DFT results

With SevenNet-0 (machine-learned potential), we obtain for Ta2BaNaO6 (P4/mmm, #123) a c44 of 68.85 GPa, a ν_VRH of 0.289, a polycrystalline longitudinal sound velocity of 6.209 km/s, a transverse sound velocity vt of the polycrystalline aggregate of 3.381 km/s and a Debye temperature (elastic) of 472.4 K. With GFN1-xTB (tight binding), we obtain for 1T-platinum disulfide (remark: doubtful: it relaxed to a cell whose proportions differ from the given one's by over 8%) an atomic volume of 16.1 A^3/atom. In experiments on it, the volume is 18.26 Å³/atom (diffraction).